DFT results

orthorhombic BaEr₂ZnO₅ (Pnma, orthorhombic); DFT (PBEsol); lattice constant a 12.151 Å; lattice constant b 5.630 Å; lattice constant c 6.964 Å; vs experiment: a = 7.045, b = 12.298, c = 5.694 Å (orthorhombic green phase (BaY2CuO5 type), (Pbnm setting, x-ray powder Rietveld refinement, on the paper's own axes)
monoclinic Pb₃BiV₃O₁₂ (Cc, monoclinic); SCAN; volume 16 Å³/atom
ilmenite-type CoTiO₃, geometry optimized at the r²SCAN+U level; G0W0@HSE06 with spin-orbit coupling; calculated band gap 4.0 eV; vs experiment: band gap 2.28 eV
orthorhombic MoI₂ (Cmce, orthorhombic); optB86b-vdW; spin moment of Mo 0.00 μB
AlB2-type ZrB₂; vdW-DF-cx; bulk modulus 245 GPa; vs experiment: bulk modulus 218 GPa
AlOCl (Pmmn); BEEF-vdW; lattice constant a 3.184 Å; lattice constant b 3.655 Å; lattice constant c 8.185 Å; vs experiment: a = 3.61, b = 3.62, c = 7.67 Å (diffraction, on the paper's own axes)
rock-salt NiO; RPBE; volume 10 Å³/atom; vs experiment: volume 9.11 Å³/atom (diffraction)
Tl2O (R-3m); optB86b-vdW; lattice constant a 3.552 Å; lattice constant c 38.149 Å; vs experiment: a = 3.516, c = 37.84 Å (anti-CdI2 polytype, rhombohedral)
MgTe2O5 (Pbcn); RPBE; static dielectric constant 15; vs experiment: static permittivity 10.5 (ceramic, at 5.3 GHz)
orthorhombic Re₃B (Cmcm, orthorhombic); DFT-LDA (remark: from a calculation that gave no moduli); elastic constant C11 644 GPa; elastic constant C12 295 GPa; elastic constant C13 289 GPa; elastic constant C33 610 GPa; elastic constant C44 -52.7 GPa; elastic constant C66 252 GPa
Ca2CuO3 (Immm); LAK (remark: in its own antiferromagnetic order); net magnetic moment 0.0 μB/atom
NbFeSb half-Heusler; HSE06+D3; bulk modulus 212 GPa
tetragonal HgF (I4/mmm, tetragonal); DFT-LDA; lattice constant a 3.536 Å; lattice constant c 10.886 Å; vs experiment: a = 3.66, c = 10.9 Å (calomel type (D3_1))
hexagonal CrH (P6₃/mmc, hexagonal); PBE0 (remark: in its own antiferromagnetic order); net magnetic moment 0.0 μB/atom
orthorhombic AgNbO₃ (Pbcm, orthorhombic); SCAN; volume 12 Å³/atom; vs experiment: volume 12.15 Å³/atom (292 K, diffraction)
monoclinic Ba₂CuTeO₆ (C2/m, monoclinic); r²SCAN0; volume 14 Å³/atom; vs experiment: Ba2CuTeO6 (I4/m): volume 13.50 Å³/atom (diffraction)